Computed values

Compound & Space group & Case & Theory & Cell volume per atom [Å3/atom] & measured \\
\hline
TlCdInI$_{2}$Br$_{4}$ & C2, #5 & - & r²SCAN+D3(BJ)-ATM & 36.3 & - \\
CaRuGa$_{2}$ & P4/mmm, #123 & - & PET-OMAD-S (machine-learned potential) & 17.3 & - \\
VPt2 & Cmcm & - & r2SCAN meta-GGA & 14.5 & VPt2 (Immm): volume = 14.39 Å³/atom (diffraction) \\
PdAu3 & Fmmm & - & AM05 & 16.2 & - \\
In2Ga2AsP2Sb & P2 & -1% biaxial strain in the (100) plane & GGA-PBEsol & 25.1 & - \\
W2Mo2Te7Se & Pm & - & rVV10 & 26.0 & - \\
YZnNiSn$_{2}$ & I-4m2, #119 & - & GGA-PBEsol & 20.0 & - \\
ZrTiAg & P4/mmm & - & r²SCAN-L & 19.3 & - \\
WC-type zirconium monosulfide & P-6m2, #187 & - & GGA-PBEsol & 17.3 & ZrS (P4/nmm): volume = 19.88 Å³/atom (diffraction) \\
ScCdInO$_{4}$ & R3m, #160 & - & r2SCAN meta-GGA & 13.9 & - \\
Al$_{4}$P$_{3}$Sb & Amm2, #38 & uniaxial strain ε = +2% along [100] & r2SCAN meta-GGA & 22.8 & - \\
ZrTa$_{2}$Rh$_{9}$ & P-3m1, #164 & - & r2SCAN meta-GGA & 14.7 & - \\
Al$_{2}$Tl$_{2}$SSe$_{3}$ & P3m1, #156 & - & r2SCAN meta-GGA & 23.1 & - \\
rubidium tin tribromide & R-3c, #167 & - & r2SCAN meta-GGA & 37.9 & - \\
niggliite (PtSn) & - & under biaxial strain of +1.6% in the (11-20) plane & GGA-PBEsol & 20.3 & unstrained PtSn (P63/mmc): volume = 19.81 Å³/atom (diffraction) \\
MgCdSSe & P3m1, #156 & - & PET-OMAD-S (machine-learned potential) & 25.4 & - \\